First-principles data

Formula	Space group	System	Theory	Remark	Result	measured
NaBaLaBr6	P3	-0.5% biaxial strain in the (0001) plane	PBEsol	-	strain energy per atom 0.195 meV per atom; average of the two in-plane principal stresses (tension taken as positive) -0.195 GPa	-
BaSn$_{5}$	P6/mmm	-	rev-vdW-DF2	-	formation energy per atom -0.34 eV per atom	-
Mn$_{3}$Ge	P6$_{3}$/mmc	+0.8% uniaxial strain along [1-100]	r2SCAN	-	net spin moment 1.40 μ_B/atom	unstrained Mn3Ge (D0_22, I4/mmm): saturation moment per atom 0.23 μB (298 K, composition Mn3.4Ge)
Sr$_{4}$PbTe$_{5}$	I4/mmm	-	r2SCAN	-	density 5.328 g/cm^3; average distance from each atom to its closest neighbor 3.323 angstrom; lattice parameter along the a axis 4.720 angstrom; cell parameter along the c axis 33.45 angstrom; ⟨d$_{NN}$⟩ (Te site, 6-fold coordination) 3.340 angstrom	-
HfSe$_{3}$	P2$_{1}$/m	-1% uniaxial strain along [100]	HSE06+D3	-	volume per atom 23.5 A^3/atom	-
PdPt2CoGe2	P-6m2	-	PBEsol	-	volume per atom 14.0 A^3/atom	-
Li3TaNb2Co3Al3	Cc	-	SevenNet-0 (machine-learned potential)	-	volume per atom 13.6 A^3/atom	-
Ti$_{2}$In	Cmcm	-	r2SCAN	-	theoretical VBM–CBM gap 0.00 eV	-
C$_{16}$H$_{28}$N$_{2}$S$_{2}$Zn	C2	-	BEEF-vdW	-	volume per atom 10.3 A^3/atom	-
TaCdCu	P4/nmm	-	PBEsol	-	theoretical VBM–CBM gap 0.00 eV	-
CaWS$_{4}$	I4$_{1}$/a	-	GW (G0W0@r2SCAN)	-	theoretical VBM–CBM gap 2.07 eV	-
Ge$_{3}$PbC$_{6}$	R3m	-	vdW-DF-cx	-	mean density of states in a window of roughly ±0.2 eV centred on E$_{F}$ 0.113 states/eV per atom	-
PtPdSi2	P21/m	-	LDA	doubtful: it includes the strain energy of another functional's geometry	formation energy per atom -0.69 eV per atom	-
Mg2Ge3	C2/m	-	r2SCAN	-	volume per atom 19.2 A^3/atom	-
VMoB3	C2/m	-	r2SCAN	-	mean density of states in a window of roughly ±0.4 eV centred on E$_{F}$ 0.370 states/eV per atom	-
YNi$_{2}$Ge$_{2}$	P4/nmm	on the lattice of YPt2Ge2	r2SCAN	-	mean density of states in a window of roughly ±0.2 eV centred on E$_{F}$ 0.624 states/eV per atom	-
chalcopyrite AgAlS$_{2}$	I-42d	-	HSE06	-	theoretical direct gap E$_{g}$,dir 3.185 eV	band gap 3.19 eV (single crystal, 300 K, thermoreflectance)
Cr$_{3}$MnSe$_{8}$	R-3m	-	r2SCAN-L	doubtful: it includes the strain energy of another functional's geometry	formation energy per atom -0.60 eV per atom	-
Ag$_{2}$HgSiSe$_{3}$Te	Cm	-1.5% biaxial strain in the (010) plane	LDA	doubtful: the gap is so narrow that the bands may be crossed or inverted	theoretical direct gap E$_{g}$,dir 0.156 eV	-
Pt$_{2}$Al	Pmma	-	PBEsol	-	theoretical VBM–CBM gap 0.00 eV	-
Hf$_{3}$Ti$_{3}$CoSeS	P-6	+1.6% biaxial strain in the (0001) plane	PBEsol	-	theoretical VBM–CBM gap 0.00 eV	-
Mg$_{2}$Zn$_{2}$S$_{3}$Se	P3m1	-	PBEsol	-	lattice parameter along the a axis 3.948 angstrom; cell parameter along the c axis 12.85 angstrom; density 3.393 g/cm^3; average distance from each atom to its closest neighbor 2.368 angstrom	-
B1 YTe	-	-	HSE06	-	theoretical VBM–CBM gap 0.00 eV	band gap 0 eV (a metal, no gap)
InGa$_{3}$P$_{3}$Sb	P3m1	-	SOGGA	without LO-TO splitting	highest phonon wavenumber at q = 0 (without LO–TO splitting) 366 cm^-1	-